formula; space group; system; method; volume per atom [Å³ per atom]; experimental value
orthorhombic Mg2SiSe4; No. 62; -; r²SCANh; 23.3; -
vacancy-ordered double perovskite cesium tellurium bromide; -; -; PBE; 40.4; volume 35.71 Å³/atom (diffraction)
Li2VO(PO4); C2/c; -; r²SCAN+U; 10.2; -
orthorhombic CrCoLiO4; No. 74; -; r²SCAN+U; 9.6; -
ZrRh3B2; P6/mmm; -; r²SCAN; 12.6; -
cubic Nb3MnN4; No. 221; -; r²SCAN; 10.5; -
PbZrF6; P-6; -; HSE06; 14.9; -
cubic OsGe2 (osmium digermanide); No. 225; -; PBE; 17.7; -
rhombohedral NiKSe2; No. 166; -; r²SCAN+rVV10; 21.9; -
TaCrSi; Pnma; no spin; r²SCAN; 13.8; -
rhombohedral Zr3Y4O12; No. 146; -; r²SCAN; 13.1; -
rhombohedral RhNi3La2; No. 166; -; PBE; 17.2; -
orthorhombic MnVP2; No. 31; -; r²SCAN; 13.9; -
triclinic NiMnO6H6; No. 1; -; r²SCAN+U+rVV10; 7.7; -
ThAgSi; P63/mmc; -; r²SCAN; 22.4; -
RuAs3; Im-3; -; PBE; 19.7; -
rhombohedral TiMn2NiO6; No. 146; -; r²SCAN+U; 10.1; -
hexagonal PH4Cl; No. 186; -; r²SCAN+D4; 15.0; -
orthorhombic CaBa2F6; No. 71; -; r²SCAN; 17.6; -
trigonal Co4N (tetracobalt nitride); No. 164; -; r²SCAN; 9.8; -
CsThI2Cl3; Imma; -; r²SCAN; 47.0; -
orthorhombic RuUB4; No. 65; -; PBE; 10.1; -
monoclinic TbS2 (terbium disulfide); No. 9; -; r²SCAN; 20.4; -
AlPuO2(OH)4·2H2O; C2; -; r²SCAN+rVV10; 7.8; -
rhombohedral Be8Ni3B; No. 160; -; r²SCAN; 7.9; -
MnFe; P4/mmm; -; r²SCAN; 12.7; -
ThMn4Al8; I4/mmm; -; r²SCAN; 16.0; -
triclinic P2H6SSe; No. 2; -; r²SCAN+D4; 15.4; -
monoclinic Ba3VO6B; No. 4; -; r²SCAN+U; 16.4; -
Li2Mn3Si2O8; P1; -; PBE; 12.3; -
tetragonal CrMn2F6; No. 136; -; r²SCAN+U; 13.3; -
trigonal Cu3NaS3; No. 156; no spin; r²SCAN; 17.5; -